Co6ZnGaSi4 in P6/mmm; PET-OMat-S (machine-learned potential); cell volume per atom 13 Å3/atom
YGaF₆ in No. 225; PBEsol; cell volume per atom 17 Å3/atom
Hf₂CrN₃ in No. 71; HSE06; cell volume per atom 11 Å3/atom
tetragonal zircon bismuth orthovanadate; r2SCAN; cell volume per atom 14 Å3/atom; vs observed: volume 14.63 Å³/atom (diffraction)
wurtzite BeTe in P63mc; PET-OMat-S (machine-learned potential); cell volume per atom 23 Å3/atom
CuTlSe₂ in No. 122; r2SCAN; cell volume per atom 26 Å3/atom; vs observed: volume 24.81 Å³/atom (diffraction)
Y₂CoGe₃ in No. 8; PBEsol; cell volume per atom 19 Å3/atom
Cu₃Ni₃Sn₂ in No. 69, (100)-plane biaxial strain: -1.5%; PET-OMat-S (machine-learned potential); cell volume per atom 13 Å3/atom
Cs₂NaAlF₆ in No. 225; SevenNet-0 (machine-learned potential); cell volume per atom 17 Å3/atom; vs observed: Cs2NaAlF6 (R-3m): volume 16.42 Å³/atom (diffraction)
MgRuAgSi in F-43m; PBEsol; cell volume per atom 14 Å3/atom
AgAu₂Al in No. 8; PET-OMAD-S (machine-learned potential); cell volume per atom 16 Å3/atom
SrCaMgTe₃ in No. 15; r²SCAN+SOC; cell volume per atom 32 Å3/atom
iodine dioxide fluoride in No. 9, (010)-plane biaxial strain: +2%; PBEsol+D3(BJ) (remark: doubtful: this method may have relaxed the cell to another structure than the given one); cell volume per atom 14 Å3/atom
Mg₄NiRh in No. 65, (010)-plane biaxial strain: -1%; r2SCAN; cell volume per atom 17 Å3/atom
CdI2-type vanadium(II) iodide in No. 164, uniaxial [11̄00] strain of -1.5%; r²SCAN+D3(BJ); cell volume per atom 32 Å3/atom
ZrHf₂S₂Se₄ in No. 156; HSE06+D3(BJ); cell volume per atom 23 Å3/atom
sulvanite-type copper vanadium telluride; PBEsol; cell volume per atom 24 Å3/atom
ScHfIr₂ in No. 123; MS1; cell volume per atom 17 Å3/atom
MgZn₂S₃ in No. 156, P = 2 GPa; PET-OMAD-S (machine-learned potential); cell volume per atom 20 Å3/atom
Zn₂Cd₂Se₃Te in No. 6; r2SCAN; cell volume per atom 27 Å3/atom
Na₂CsNbO₄ in No. 121, (001)-plane biaxial strain: -1%; LDA; cell volume per atom 17 Å3/atom
Ti₄N₃O in No. 65; MACE-MPA-0 (machine-learned potential); cell volume per atom 10 Å3/atom
Sc₂SbS in No. 12; r²SCAN+SOC; cell volume per atom 21 Å3/atom
beta-cristobalite silicon dioxide in No. 122, uniaxial [110] strain of +2%; PBEsol; cell volume per atom 16 Å3/atom; vs observed: unstrained SiO2 (P3221): volume 12.58 Å³/atom (298 K, diffraction)
Ge₂SiC in No. 156; HSE06; cell volume per atom 16 Å3/atom
Cs₅AuI₄ in No. 139; PET-MAD-S 1.6+D3(BJ) (machine-learned potential); cell volume per atom 55 Å3/atom
Ba₂Sc₂AsP in No. 74; r²SCAN+rVV10; cell volume per atom 32 Å3/atom
Ca₂AsI in No. 166; PET-OMAD-S (machine-learned potential); cell volume per atom 30 Å3/atom; vs observed: volume 31.10 Å³/atom (diffraction)
stannic bromide in No. 215; rev-vdW-DF2; cell volume per atom 36 Å3/atom; vs observed: SnBr4 (P21/c): volume 38.96 Å³/atom (diffraction)
ScZn3GaS6 in R3m; PBE0; cell volume per atom 20 Å3/atom
IrAgCu₂Al₄ in No. 156; HSE06; cell volume per atom 15 Å3/atom
TaNbPd₂ in No. 99; PET-MAD-S 1.6 (machine-learned potential); cell volume per atom 16 Å3/atom